Computed values

Compound	Symmetry	measured	Theory	Bulk elastic modulus [GPa]
LaPtSbO6	P312, trigonal	-	r²SCAN	150
Zr2MoO6	P-1, triclinic	-	r2SCAN+U	229
HoRhIn	P-62m, hexagonal	-	r²SCAN	110
monticellite (CaMgSiO4)	Pnma, orthorhombic	bulk modulus 113 GPa (olivine, single crystal, 300 K, isothermal, K' fixed at 4, natural sample with minor Fe, high-pressure X-ray diffraction)	r2SCAN+rVV10	114
CaSc2Au3	P4/mmm, tetragonal	-	r²SCAN	89
LaNi2ZnAl4	Immm, orthorhombic	-	r²SCAN	97
CdBi	C2/m	-	r2SCAN+D4	38
LaZn3Si	I4mm, tetragonal	-	GGA-PBEsol	89
Sc2PtSi	Amm2	-	r²SCAN	115
NaPt3Si2	Imm2, orthorhombic	-	r²SCAN	137
Dy2MgSi2	P4/mbm, tetragonal	-	r²SCAN	83
Cu6Zn3Si	P2_1/m, monoclinic	-	r²SCAN	141
AuSb	Fm-3m	-	r2SCAN+rVV10	100
Ag2BeGeSe4	I-4, tetragonal	-	r²SCAN	59
K2Ni12As7	P-6, hexagonal	-	r²SCAN	123
Cu2MgSiSe2S2	C2, monoclinic	-	r²SCAN	74
Cu2PSe3	Imm2, orthorhombic	-	r2SCAN+rVV10	69
Ta2NiS6	C2/m	-	r2SCAN+rVV10	48
LaScSi3	Cmcm, orthorhombic	-	r2SCAN+rVV10	96
Ba3Hf2O7	I4/mmm, tetragonal	-	r²SCAN	135
CaPb3Te4	R-3m, rhombohedral	-	r²SCAN	42
MnTh4O4Se5	I4/mmm	-	r²SCAN	104
Cd2ZnS3	Imm2, orthorhombic	-	r2SCAN+rVV10	68
Ca2MnF6	P4_2/mnm, tetragonal	-	r2SCAN+U	79
rhombohedral BiFeO3	R3c, rhombohedral	bulk modulus 100 GPa (powder, synchrotron XRD in a diamond anvil cell at room temperature)	r2SCAN+U+rVV10	124
CaBi2	C2/m, monoclinic	-	r2SCAN+rVV10	33
ZnMnB4C16N16	P-3m1, trigonal	-	r2SCAN+rVV10	20
TiNbC2	R-3m, rhombohedral	-	r²SCAN	287
D022 NbNi3	-	-	r²SCAN	230
NaRh4As3	P4/mmm, tetragonal	-	r²SCAN	122
Ba9Sc2Si6O24	R-3	-	r²SCAN	90
ordered Mg0.25Hg0.25Zn0.5S	I-42m, tetragonal	-	r²SCAN	68